At the PBEsol level, PuB2C in R-3m (+1.5% (10-10) biaxial strain) shows a density of states within about 0.4 eV of the Fermi level of 1.337 states/eV per atom, a spin polarisation near the Fermi level of 81.03 %, a largest spin moment on one atom of 4.322 μB, an energy relative to the unstrained cell of 5.702 meV/atom and a mean in-plane stress, positive in tension of 5.421 GPa. At the r2SCAN+D3(BJ)-ATM level, Ca3GeO in Imma shows a volume of 20.6 Å³/atom. Experiment gives Ca3GeO (Pm-3m) a volume of 21.14 Å³/atom (diffraction). According to r2SCAN+D3(BJ)+SOC, WAu4 in I4/mmm has a volume of 16.6 Å³/atom. At the TM level, TiZnCd2 in P4/mmm shows a density of states within about 0.2 eV of the Fermi level of 0.876 states/eV per atom and a mean Fermi velocity of 3.345 10⁵ m/s. According to SCAN+rVV10, K2Fr4ICl5 in P-3m1 (pressure: 4 GPa) has a mean electron mass of 0.40 m_e. According to HSEsol, IrYGe2 in Cmcm (pressure: 6 GPa) has a calculated band gap of 0.00 eV. At the mBEEF level, C2H6Br5SeTa in Cmc21 (+1.6% (100) biaxial strain, out-of-plane dimension fixed) shows a calculated band gap of 2.31 eV. At the HSE06 level, B2 calcium telluride (pressure: 0.5 GPa) shows a lattice constant a of 3.902 Å, a density of 4.688 g/cm³, a mean distance to the nearest neighbour of 3.379 Å, a shortest distance from Te to its first shell of neighbours of 3.379 Å, a longest distance from Te to its first shell of neighbours of 3.379 Å and a change in volume of -1.142 %. In experiments on CaTe (B1, Fm-3m) at ambient pressure, the density is 4.33 g/cm³. According to MACE-MPA-0 (machine-learned potential), AlSc2YC in P4/mmm has an elastic constant C44 of 72.47 GPa, a Poisson's ratio (Hill average) of 0.179, a longitudinal speed of sound in a polycrystal of 7.215 km/s, a transverse speed of sound in a polycrystal of 4.510 km/s and an elastic Debye temperature of 547.5 K. According to HSE06+D3(BJ), Hf2Nb2S7Te in Pm has a density of states within about 0.4 eV of the Fermi level of 0.411 states/eV per atom. At the r2SCAN level, Ge3Si3C4 in Imm2 (strained +1.5% in shear between [010] and [100]) shows a density of states within about 0.2 eV of the Fermi level of 0.115 states/eV per atom, an energy relative to the unstrained cell of 0.756 meV/atom and a shear stress of 1.261 GPa. At the LDA level, Mo3WO12 in Cm (remark: doubtful) shows a mean electron mass of 0.87 m_e. According to PBEsol, CuMgKO2 in P2/c (remark: doubtful) has a hole mass (harmonic mean over directions) of 0.931 m_e. At the HSE06 level, GeSiC in I-4m2 (-1.5% (001) biaxial strain) shows a density of states within about 0.2 eV of the Fermi level of 0.099 states/eV per atom. At the HSE06+D3(BJ) level, GaInSeTe in P-6m2 shows a calculated smallest direct gap of 0.627 eV and a hole mass (harmonic mean over directions) of 0.261 m_e. According to HSEsol, BaHfP2 in P4/nmm has a density of states within about 0.2 eV of the Fermi level of 0.058 states/eV per atom. According to TM, In2Pt5Sc in I4/mmm has a density of states within about 0.2 eV of the Fermi level of 0.288 states/eV per atom. According to vdW-DF3-opt2, Zr6GeSi in P-6m2 (remark: doubtful: it includes the strain energy of another functional's geometry) has an energy of formation of -0.39 eV/atom. According to PBEsol, Zr4ZnC2Bi in P-6m2 (-2% (10-10) biaxial strain) has a density of states within about 0.2 eV of the Fermi level of 0.568 states/eV per atom, an energy relative to the unstrained cell of 9.816 meV/atom and a mean in-plane stress, positive in tension of -4.538 GPa. At the PBEsol level, AgY5Se8 in I-4 (strained +3.38% in shear between [001] and [100]) shows a median energy of the optical transitions of 3.973 eV, an energy relative to the unstrained cell of 2.383 meV/atom and a shear stress of 1.001 GPa. At the MACE-MPA-0 (machine-learned potential) level, Mg2HgS2Te in Imm2 (remark: without LO-TO splitting) shows a top optical phonon of 299 cm-1. According to PBEsol, Ti2MgO4 in Cmcm (+3% (001) biaxial strain) has a volume of 10.0 Å³/atom. According to HSE06, Ag2AsOF5 in Imm2 (+2% (001) biaxial strain) has a calculated band gap of 3.32 eV. According to LDA, Al2In4N5P in P3m1 has a density of states within about 0.4 eV of the Fermi level of 0.084 states/eV per atom. At the PBEsol level, NbAlPb2O6 in Fm-3m shows a mean electron mass of 0.56 m_e. At the HSE06+D3 level, 3R-molybdenum disulfide (strained +3% in shear between [1-100] and [0001]) shows a calculated smallest direct gap of 2.294 eV, a hole mass (harmonic mean over directions) of 0.711 m_e, an energy relative to the unstrained cell of 0.749 meV/atom and a shear stress of 0.459 GPa. Measurements on unstrained MoS2 (2H, P63/mmc) find a hole mass of 0.8 m_e (in the basal plane, 20 K, ARPES). According to MACE-MPA-0 (machine-learned potential), Pd12Pt3Fe in P4/mmm has a volume of 15.2 Å³/atom. According to r2SCAN, Hf3CdC in Cmcm has an energy of formation of -0.53 eV/atom. According to PBEsol, YGeTaO6 in P-31c (remark: doubtful) has a hole mass (harmonic mean over directions) of 1.497 m_e. At the r2SCAN-L level, molybdenum diarsenide in C2/m shows a density of states within about 0.2 eV of the Fermi level of 0.362 states/eV per atom. At the r2SCAN level, Zn4SSe3 in Amm2 shows a lattice constant a of 3.960 Å, a lattice constant b of 7.917 Å, a lattice constant c of 11.19 Å, a density of 5.020 g/cm³ and a mean distance to the nearest neighbour of 2.395 Å. At the r2SCAN level, CdBa2B2O6 in R-3m shows an energy of formation of -2.71 eV/atom.